formula, symmetry, case, theory, remark, result, observed
millerite (nickel monosulfide), -, -, r²SCAN, -, calculated band gap 0.00 eV, "NiS (hexagonal NiAs-type, low-temperature phase, P63/mmc): band gap 0.15 eV (single crystal, optical reflectivity)"
Nb2CSSe, No. 156, -, r²SCAN+D3(BJ), -, density of states within about 0.2 eV of the Fermi level 0.228 states/eV per atom, -
PTO, No. 12, -, r²SCAN, -, lattice constant a 10.13 Å; lattice constant b 3.821 Å; lattice constant c 7.306 Å; density 7.204 g/cm³; mean distance to the nearest neighbour 1.959 Å; β of the conventional cell 98.77 °, PbTiO3 (P4mm): density 7.9 g/cm³ (single crystal)
Mg2InCr3S8, No. 166, -, r²SCAN, not the ground state, largest spin moment on one atom 2.921 μB, -
MgZn6Se5Te2, No. 160, "Au_{Zn} defect (site 2 of 6), 1 in 18", MS-B86bl, "doubtful: the moment doesn't fit the electron count, so bands are partly filled on this k-mesh", net spin moment of the cell 0.556 μB; largest spin moment on one atom 0.078 μB, -
Cu2SiTe4, P-42m, "Al substituting for Cu, 1 in 8", r²SCAN, -, substitution energy -1.34 eV, -
Ni5Ga6, No. 12, "O_{i}^{0} defect, 33-atom cell, Ni-rich", HSE, doubtful: it includes the strain energy of another functional's geometry, defect formation energy 0.74 eV, -
MgBi2, No. 12, "Vac_{Bi}^{0} defect (12-fold site), 36-atom cell, Bi-rich", r²SCAN, "doubtful: the cells may differ in a second way, such as a distortion that only some of them made, so their differences needn't come from the stated change", defect formation energy 0.08 eV, -
PbCd5Se6, No. 146, "Se_{i}^{0} defect, 24-atom cell", GGA-PBEsol, -, calculated widest gap near the Fermi level 0.600 eV; calculated gap between filled and empty levels 0.600 eV, -
Pt3AuAs8, No. 148, "Vac_{As}^{0} defect (next to 1 As, 1 Au and 2 Pt), 24-atom cell, from the pure elements", PET-OMat-S (machine-learned potential), -, defect formation energy 1.91 eV, -
IrCo5Ni, No. 107, "(100) face, 6.3 Å film", BLYP, doubtful: it includes the strain energy of another functional's geometry, surface energy 2.00 J/m2, -
Ca3La2, No. 166, "La_{Ca}^{0} defect (next to 12 Ca), 35-atom cell, Ca-rich", r²SCAN+rVV10, -, defect formation energy 0.37 eV, -